Calculated properties

| formula | space group | case | method | remark | result | measured |
|---|---|---|---|---|---|---|
| Sc4Ru2ZnGa | R-3m | - | PBEsol | - | c33 198.2 GPa; c44 38.73 GPa; ν (Hill average) 0.341; polycrystalline longitudinal elastic wave velocity v_l 5.325 km s⁻¹; transverse elastic wave velocity in the polycrystal 2.616 km s⁻¹; Debye temperature derived from elastic moduli 341.0 K | - |
| antiferrodistortive TiSrO3 | - | Rh_Sr, substitution level 1/8 | PBEsol | - | net spin magnetisation per cell 3 Bohr magnetons; largest atomic spin magnetic moment 2.094 Bohr magnetons | - |
| Cu5Mo | R-3c | neutral V_Cu (next to 9 Cu and 3 Mo), Cu-rich case, periodic cell with 36 atoms | PET-OMAD-S (machine-learned potential) | - | formation energy 1.4 eV | - |
| orthorhombic CuGeO3 | - | - | r2SCAN+D3(BJ) | not the ground state | length of lattice vector a 8.249 Å; cell parameter along the b axis 2.937 Å; length of lattice vector c 4.844 Å | a = 8.475, b = 2.943, c = 4.802 Å (on the paper's own axes) |
| VSn | - | (10-11) film, about 8 Å thick, with In for the outermost Sn | PBEsol | - | mean distance to the closest neighbouring atom 2.574 Å; vertical height h between the lowest and highest atoms 6.093 Å; first-neighbor distance from a substitutional site to the film's host atoms 2.791 Å | - |
| V15Rh | Pm-3m | Ti substituting for V (site 4 of 4), 1 in 30 | SOGGA | - | density of electronic states g(E) within roughly 0.4 eV on either side of the Fermi level 1.446 states/eV per atom | - |
| In12MgCa3 | P4/mmm | neutral He_i, 32-atom supercell | r2SCAN+SOC | - | density of electronic states g(E) within roughly 0.4 eV on either side of the Fermi level 0.415 states/eV per atom | - |
| MoV4Ta5 | Cm | - | r2SCAN | - | density of electronic states g(E) within roughly 0.4 eV on either side of the Fermi level 1.330 states/eV per atom; mixing enthalpy with respect to C2/m V9Mo and C2/m Ta9Mo 22.26 meV atom⁻¹ | - |
| SrHfZr2N4 | R3m | neutral Sr vacancy, 32-atom cell | HSE06 | - | density of electronic states g(E) within roughly 0.4 eV on either side of the Fermi level 0.178 states/eV per atom | - |
| CaScPt2Ga2 | P-3m1 | neutral Sc-on-Pt antisite, 36-atom cell | HISS | - | density of electronic states g(E) within roughly 0.4 eV on either side of the Fermi level 0.442 states/eV per atom | - |
| Mo3WSe3Te5 | P1 | - | HSE06 | - | calculated largest E_g near the Fermi energy 1.143 eV; calculated energy gap between occupied and unoccupied states 1.143 eV | - |
| Al4Mo | Cm | Ga_Al (site 6 of 7), substitution level 1/24 | GAM | doubtful: this method may have relaxed the cell to another structure than the given one | density of electronic states g(E) within roughly 0.4 eV on either side of the Fermi level 0.377 states/eV per atom | - |
| TiNb2HfO8 | Pm | neutral V_Nb (site 1 of 2), 24-atom simulation cell, with respect to the elemental phases | MACE-MPA-0 (machine-learned potential) | doubtful: it relaxed to a cell whose proportions differ from the given one's by over 8% | formation energy 5.1 eV | - |
| InAgP2Se6 | P-31c | 2D sheet, 1-layer | rVV10 | - | m_h* (harmonic average over directions) 0.583 mₑ | - |
| VTe5 | Cmcm | sheet, 2 layers | r2SCAN+D3(BJ) | - | cleaving energy 0.3 J m⁻² | - |
| Zn3HgS3Te(11-20) | P3m1 | d_slab = 8.0 Å | LDA | - | ionisation energy 5.6 eV | - |